First-principles data

crystal	space group	system	observed	theory	remark	result
tetragonal Pb2SeS	P4/mmm, No. 123	-	PbS0.5Se0.5 (alloy, Fm-3m): band gap = 0.33 eV (300 K)	GGA-PBE	-	calculated bandgap 0.37 eV
TiSn3S8	-	2D sheet, on the lattice of ZrSn3S8	-	WC	-	average electron effective mass 0.42 mₑ
orthorhombic WS2	Pmn21, No. 31	-	WS2 (R3m): volume = 17.74 Å³/atom (diffraction)	PBE+D3(BJ)	-	average volume per atom 17.8 Å³/atom
CsCl-type CsBr	-	at 3 GPa	CsBr (Pm-3m) at ambient pressure: band gap = 7.3 eV	HSE06@PBE	-	calculated direct band gap 5.850 eV
monoclinic RbNaBi2O4	C2, No. 5	-	-	SevenNet-0+D3(BJ) (machine-learned potential)	doubtful: it relaxed to a cell whose proportions differ from the given one's by over 8%	minimum optical phonon frequency ω_min at the Γ point (imaginary modes negative) 59.17 1/cm
tetragonal Hf2Au	I4/mmm, No. 139	+4.5% biaxial strain in the (001) plane	-	PET-OMat-S (machine-learned potential)	-	minimum optical phonon frequency ω_min at the Γ point (imaginary modes negative) 81.71 1/cm
monoclinic InS	C2/m, No. 12	-	-	PBE+D3(BJ)	-	shortest interatomic distance involving In 2.549 Å
tetragonal PbTiO3	-	-	formation enthalpy = -286.5 kcal/mol (distorted CaTiO3 type, 298 K)	GGA-PBE	doubtful: it includes the strain energy of another functional's geometry	enthalpy of formation -2.29 eV atom⁻¹
InGaTe2	-	2D sheet	-	r2SCAN+rVV10	doubtful	hole effective mass (harmonic mean over directions) 0.259 mₑ
hexagonal ScMg2Se3F	P-6m2, No. 187	-3% biaxial strain in the (0001) plane	-	rSCAN	-	E_strain 21.58 meV atom⁻¹; average in-plane stress (tensile positive) -6.526 GPa
trigonal InGaAlP3	P3m1, No. 156	-	-	rSCAN	-	enthalpy of formation -0.52 eV atom⁻¹
monoclinic Hf3ZrS6Se2	Pm, No. 6	-	-	PBE+D3(BJ)	-	shortest center-to-vertex distance in the Zr coordination polyhedron 2.543 Å; longest Zr bond length in the first coordination shell 2.685 Å
tetragonal SrCaTi2O6	P4/mmm, No. 123	-	-	PBE+U	doubtful	hole effective mass (harmonic mean over directions) 1.121 mₑ
trigonal ReTe2	P-3m1, No. 164	-	-	revPBE	-	magnetization M 0.36 μB per atom
rhombohedral In2Al3P2As3	R3m, No. 160	-1.5% biaxial strain in the (11-20) plane, other dimensions held	-	SCAN	-	calculated direct band gap 1.451 eV
trigonal HfSSe	P-3m1, No. 164	-	-	rVV10	-	average volume per atom 24.2 Å³/atom
hexagonal Na2Be3S4	P-6m2, No. 187	+2.4% biaxial strain in the (0001) plane, other dimensions held	-	HSE06@PBE	-	calculated direct band gap 3.566 eV
tetragonal Li2BiNbO6	P4/m, No. 83	-	-	GGA-PBEsol	-	enthalpy of formation -1.78 eV atom⁻¹
tetragonal SnSiGe2	I-42d, No. 122	-1% biaxial strain in the (001) plane	-	GGA-PBEsol	-	minimum optical phonon frequency ω_min at the Γ point (imaginary modes negative) 60.52 1/cm
Mo2S3Se	-	2D sheet, +0.75% uniaxial strain along a shortest lattice vector	-	HSE06@PBE	doubtful	electron affinity (EA) 3.62 eV
rhombohedral AsMn2SbO6	R3m, No. 160	+1.5% biaxial strain in the (0001) plane	-	PET-OMat-S (machine-learned potential)	-	average volume per atom 14.0 Å³/atom
rhombohedral Ca2MgCo9	R3m, No. 160	-	-	GGA-PBE	-	enthalpy of formation 0.06 eV atom⁻¹
cubic perovskite CaSnO3	Pm-3m, No. 221	-	-	GGA-PBEsol	-	enthalpy of formation -2.17 eV atom⁻¹
orthorhombic Cd2ZnTe3	Imm2, No. 44	-3% biaxial strain in the (010) plane	-	r²SCAN	without LO-TO splitting	ω_max(Γ) 177 1/cm